Calculated properties

1. β-RuP₄, on the r2SCAN structure: HISS calculated band-gap energy 2.40 eV [experiment: band gap 0.64 eV (h, triclinic, powder, 400 to 550 K, thermal gap, twice the resistivity activation energy, resistivity vs temperature)]
2. paramelaconite (Cu₄O₃), on the r2SCAN structure: PBE0 calculated band-gap energy 3.26 eV [experiment: Cu4O3 (I41/amd): optical gap 1.37 eV (the onset of strong absorption, above a weaker tail, at room temperature, by optical absorption, on a film)]